PbFCl-type calcium hydride bromide by PBE+D3(BJ) -> volume 19.0 Å³ per atom; vs measured: volume = 19.62 Å³/atom (diffraction)
HfZrBr₈ (P2) by PBE+D3(BJ) -> volume 32.2 Å³ per atom
ZrTiS₄ (Pc) by PBE -> volume 18.9 Å³ per atom
NbW₂S₄Se₂ (Cm) by PBE+D3(BJ) -> volume 18.4 Å³ per atom
diindium pentatelluride (I4/m) by PBEsol -> volume 33.2 Å³ per atom; vs measured: In2Te5 (C2/c): volume = 35.19 Å³/atom (diffraction)
platinum by r2SCAN+D3(BJ) -> volume 15.1 Å³ per atom; vs measured: volume = 15.09 Å³/atom (diffraction)
hexagonal palladium silicide by PBEsol -> volume 13.9 Å³ per atom; vs measured: volume = 13.94 Å³/atom (diffraction)
MnPSe3 (C2/m) by rVV10 (remark: not the ground state) -> volume 24.0 Å³ per atom
hcp Zn (P63/mmc) by PBEsol (remark: doubtful: the pseudopotential, basis or grid may have caused an error) -> volume 13.3 Å³ per atom; vs measured: volume = 15.21 Å³/atom (diffraction)
silver tin diselenide (R-3m) by PBE -> volume 23.6 Å³ per atom
MoFe₂B₄ (Immm) by PBEsol -> volume 8.1 Å³ per atom; vs measured: volume = 8.47 Å³/atom (diffraction)
AlGaF₆ (R-3) by PET-MAD-S 1.6 (machine-learned potential) -> volume 11.0 Å³ per atom
TaNb2WO8 (P-1) by PBE -> volume 11.8 Å³ per atom
Nb₈FeCoSi₂ (P422) by r²SCAN -> volume 15.9 Å³ per atom
Sc₃In₂N₅ (I4/mmm) by r²SCAN -> volume 12.0 Å³ per atom
AgTeSe₂ (I4/mmm) by PET-OMAD-S (machine-learned potential) -> volume 22.7 Å³ per atom
Sn2Si4C3Ge3 (Cm) by PBEsol -> volume 16.7 Å³ per atom
RuFe2Pd (P4/mmm) by MACE-MPA-0 (machine-learned potential) (remark: not the ground state) -> volume 13.7 Å³ per atom
SiCO₄ (Cc) by PBE -> volume 12.5 Å³ per atom
Sn₂Pb₆Se₅Te₃ (Pm) by PET-OMat-S (machine-learned potential) -> volume 31.7 Å³ per atom
altaite (lead telluride) by PBEsol -> volume 33.4 Å³ per atom; vs measured: volume = 33.61 Å³/atom (298 K, diffraction)
SnGeSb₂Te₅ (Cm) by r²SCAN -> volume 33.0 Å³ per atom
Li4H8O4BrCl3 (Pm) by PBEsol -> volume 11.1 Å³ per atom
A-type Y2O3 (P-3m1) by MACE-MPA-0 (machine-learned potential) -> volume 13.9 Å³ per atom; vs measured: Y2O3 (Ia-3): volume = 14.91 Å³/atom (diffraction)
Ni₃Ga₄ (C2/m) by PBEsol -> volume 14.1 Å³ per atom; vs measured: Ni3Ga4 (Ia-3d): volume = 13.27 Å³/atom (diffraction)
ZrTiSi₄ (F222) by PBE -> volume 15.5 Å³ per atom
MnP-type nickel germanide by LDA -> volume 12.8 Å³ per atom; vs measured: volume = 13.40 Å³/atom (diffraction)
GaIn3Sb4 (Pmm2) by PBEsol -> volume 33.1 Å³ per atom
Nowotny–Juza lithium zinc phosphide by r2SCAN+D3(BJ) -> volume 15.1 Å³ per atom; vs measured: volume = 16.08 Å³/atom (diffraction)
ZrSnS4 (Imma) by r²SCAN -> volume 23.9 Å³ per atom
HfNi₂Sb (P6₃/mmc) by MACE-MPA-0 (machine-learned potential) -> volume 15.9 Å³ per atom
SnGe (R-3m) by PET-OMAD-S (machine-learned potential) -> volume 28.8 Å³ per atom